Calculated properties

WC run on rhombohedral As2BGa (R3m), +1% (10-10) biaxial strain, out-of-plane dimension fixed finished: computed band-gap energy = 0.22 eV
TASK run on trigonal HgMgTe4Zn2 (P3m1), ε_biax = -1% in the (0001) plane finished: computed band-gap energy = 1.55 eV
HSE06 run on monoclinic Ag2CdGeS3Se (Cm) finished: computed band-gap energy = 1.42 eV
HSE06 run on triclinic AgBrI5Na2Y (P1) finished: computed band-gap energy = 4.14 eV
r²SCAN run on MgY2ScO (P4/mmm) finished: computed band-gap energy = 0.00 eV
r²SCAN run on rhombohedral Hg6MgS2Se5 (R3m) finished: computed band-gap energy = 0.00 eV
HSE06 run on hcp Hf (P63/mmc), -0.5% biaxial strain in the (10-10) plane finished: computed band-gap energy = 0.00 eV; vs experiment: unstrained Hf (P63/mmc): band gap = 0 eV (a metal, no gap)
PBEsol+U run on orthorhombic Mg2STe3Zn2 (Pmm2), +3% [100] uniaxial strain finished: computed band-gap energy = 1.27 eV